Calculated properties

With r²SCAN, we obtain for W2O5 (P-1) a volume per atom of 11.6 A^3/atom.

Calculations on ZrWSi (P-62m) with GGA-PBEsol yield a volume per atom of 16.4 A^3/atom.

Calculations on Mg4Zn4TeS7 (F-43m) with r²SCAN yield a volume per atom of 22.2 A^3/atom.

With r²SCAN, we obtain for Sc3InO (P63/mmc) a volume per atom of 17.6 A^3/atom.

With r2SCAN+rVV10, we obtain for Nb3N2 (P63/mmc) a volume per atom of 12.3 A^3/atom.

With r²SCAN, we obtain for Fe3CoSi8 (C2/m) a volume per atom of 12.4 A^3/atom.

Calculations on ScB3 (Pmma) with r²SCAN yield a volume per atom of 9.3 A^3/atom.

Calculations on YCuO3 (Pbcm) with r2SCAN+U yield a volume per atom of 12.1 A^3/atom.

With r²SCAN, we obtain for DyFeRuSiC (Amm2) a volume per atom of 14.2 A^3/atom.

With r²SCAN, we obtain for TiTaC2 (R-3m) a volume per atom of 10.7 A^3/atom.

Calculations on ditungsten boride (I4/mcm) with GGA-PBEsol yield a volume per atom of 12.1 A^3/atom. As measured, it has a volume of 12.26 Å³/atom (diffraction).

With r²SCAN, we obtain for X2 phase yttrium orthosilicate a volume per atom of 13.4 A^3/atom. Experiment gives Y2SiO5 (C2/c) a volume of 13.32 Å³/atom (diffraction).

With r²SCAN, we obtain for Li4Re2O9 (P-3c1) a volume per atom of 10.3 A^3/atom.

With r²SCAN, we obtain for CuBeAlSi2S7 (P31) a volume per atom of 21.5 A^3/atom.

Calculations on Sc5Si3C (P63/mcm) with r2SCAN+rVV10 yield a volume per atom of 17.6 A^3/atom.

With r²SCAN, we obtain for Zr6BeGe2 (P-62m) a volume per atom of 19.7 A^3/atom.